Computed values

| Crystal | Symmetry | System | Method | Remark | Longitudinal sound velocity v_l (polycrystalline) [km s⁻¹] | Polycrystalline transverse sound velocity [km s⁻¹] | Θ_D (elastic) [K] | measured |
|---|---|---|---|---|---|---|---|---|
| BaB6 | Pm-3m | - | PBE | - | 8.589 | 5.491 | 804.9 | Debye temperature = 824 K |
| rock-salt ThN | Fm-3m | - | MACE-MPA-0 (machine-learned potential) | - | 4.885 | 2.647 | 339.1 | Debye temperature = 284 K (calorimetric) |
| PtSi | P63/mmc | - | PBE | - | 4.690 | 2.170 | 288.1 | - |
| Cd2Hf | Fd-3m | at the lattice parameters of HfZn2 | CHGNet 0.3.0 (machine-learned potential) | - | 5.289 | 2.629 | 344.4 | - |
| rock salt GeSe | - | - | PBEsol | - | 4.759 | 2.875 | 339.9 | - |
| NaCl-type HgTe | - | - | optB88-vdW | - | 2.778 | 1.294 | 141.3 | HgTe (F-43m): longitudinal speed of sound = 2.76 km/s (298 K); HgTe (zincblende, F-43m): Debye temperature = 143 K (T → 0 limit, from elastic constants, ultrasonic pulse superposition) |
| cubic perovskite SnCaO3 | Pm-3m | - | CHGNet 0.3.0 (machine-learned potential) | - | 7.399 | 3.716 | 521.7 | SnCaO3 (orthorhombic, Pnma): longitudinal speed of sound = 6.97 km/s (polycrystal), transverse speed of sound = 4.02 km/s (polycrystal) |
| Cu3Pt | Pm-3m | at the lattice parameters of PtNi3 | EAM (force field) | - | 4.537 | 2.152 | 319.8 | - |
| B20 CoGe | P213 | - | PBEsol | - | 5.738 | 3.096 | 450.5 | Debye temperature = 403 K (calorimetric, T^3 term of the low-temperature heat capacity) |
| GaInSb2 | Ima2 | - | SevenNet-0 (machine-learned potential) | - | 3.174 | 1.558 | 162.0 | - |
| FeEu3O | Pm-3m | - | SevenNet-0 (machine-learned potential) | - | 3.356 | 1.939 | 217.0 | - |
| Nb4C3N | Pm-3m | - | PET-OMAD-S (machine-learned potential) | - | 7.549 | 4.171 | 624.2 | - |
| zinc blende TiC | F-43m | - | GFN1-xTB (tight binding) | - | 7.584 | 3.159 | 465.2 | TiC (Fm-3m): longitudinal speed of sound = 10.12 km/s (ceramic, ultrasonic pulse-echo), transverse speed of sound = 6.1 km/s (ceramic, 96% dense, pulse-echo ultrasonic), Debye temperature = 845 K (calorimetric) |
| HfC | Fm-3m | at the lattice parameters of TiC | MACE-MPA-0 (machine-learned potential) | - | 7.731 | 4.321 | 661.0 | unstrained HfC (NaCl type, Fm-3m): Debye temperature = 549 K (calorimetric) |
| spinel Ga2ZnO4 | Fd-3m | - | SevenNet-0 (machine-learned potential) | - | 6.506 | 3.282 | 495.5 | - |
| Cu3Au-type Pt3Ti | - | - | SevenNet-0 (machine-learned potential) | - | 4.275 | 1.833 | 247.6 | - |
| cubic SnTe | - | - | PBE | - | 3.623 | 2.186 | 223.9 | longitudinal speed of sound = 3.23 km/s (298 K), transverse speed of sound = 1750 m/s (ultrasonic pulse echo), Debye temperature = 139 K (high-temperature constant value) |
| LaBi3 | Pm-3m | - | PET-OMat-S (machine-learned potential) | - | 2.852 | 1.489 | 156.8 | - |
| zinc-blende HgSe | F-43m | - | PBEsol | - | 2.974 | 1.344 | 146.9 | Debye temperature = 151 K (zincblende, from elastic constants, low-temperature limit) |
| inverse perovskite PbBa3O | - | - | PBEsol | doubtful | 3.338 | 1.960 | 204.5 | - |
| WZ InP | - | - | PBE | - | 4.691 | 2.595 | 289.1 | InP (F-43m): longitudinal speed of sound = 5.13 km/s; InP (cubic, F-43m): Debye temperature = 420 K (300 K); InP (zincblende, F-43m): transverse speed of sound = 3.1 km/s (300 K) |
| Zn4Te3Se | P-43m | - | PET-OMat-S+D3(BJ) (machine-learned potential) | - | 3.748 | 1.944 | 216.6 | - |
| GaAl3Sb2As2 | Pmm2 | - | PBEsol | - | 4.933 | 2.783 | 311.5 | - |
| wurtzite GaAs | - | - | r2SCAN | - | 5.039 | 2.972 | 346.0 | GaAs (F-43m): longitudinal speed of sound = 5.2 km/s (293 K), transverse speed of sound = 3.35 km/s (300 K), Debye temperature = 344 K (0 K) |